DFT (PBE) gives the (11-20) rhombohedral ordered GaP0.4As0.6 surface (R3m) (6.0 Å thick film) a specific surface energy of 0.7 J/m².
DFT (PBE) predicts that the (010) monoclinic ordered Li2Ge0.5Si0.5S3 surface (Cm) (11.8 Å thick film) has a specific surface energy of 0.2 J/m².
PBE+rVV10L predicts that the (110) cubic MoNiSi surface (F-43m) (9.9 Å thick film) (remark: doubtful: it includes the strain energy of another functional's geometry) has a specific surface energy of 2.0 J/m².
DFT-LDA predicts that neutral S_Cu in rhombohedral CuCrS2 (R3m) (in-plane strain: +3% biaxial, plane: (0001), cell size: 28 atoms, μ_i = μ_i(pure element)) has an energy of formation of 0.6 eV.
PBE+D3(BJ) predicts that a neutral Ta-on-Mo antisite (site 1 of 2) in TaWMo2S8 (Pmm2) (24-atom cell, from the pure elements) has an energy of formation of -0.5 eV.
DFT-LDA gives trigonal Se a V/N of 23 Å³/atom. In the lab, it shows a volume of 27.10 Å³/atom (diffraction).
PBE+D3(BJ) predicts that a free-standing 2D crystal of rhombohedral Bi2Te3 (R-3m) (1-layer) has a computed direct band gap of 1.320 eV. When bulk Bi2Te3 (R-3m) is measured, the smallest direct gap is 0.18 eV.
PBE0@PBE predicts that the (110) orthorhombic Ta2O5 surface (Cmmm) (3.7 Å thick film) has a computed band gap of 5.4 eV. In experiments on Ta2O5 (phase not stated), the band gap is 4.0 eV (n-type).
r2SCAN meta-GGA gives neutral V_Al (site 3 of 4) in trigonal GaAl2Sb3 (P3m1) (36 atoms per supercell, pure elements as reference) (remark: doubtful) an energy of formation of 2.8 eV.
HSE06@PBE gives orthorhombic CaMgF4 (Cmmm) a computed direct band gap of 8.874 eV.
HSE06 hybrid DFT predicts that Al2CS (R3m) has a computed band gap of 1.7 eV.
DFT (PBEsol) gives the (0001) surface of Pt2Ga3 (P-3m1) (20.9 Å film) a specific surface energy of 1.2 J/m².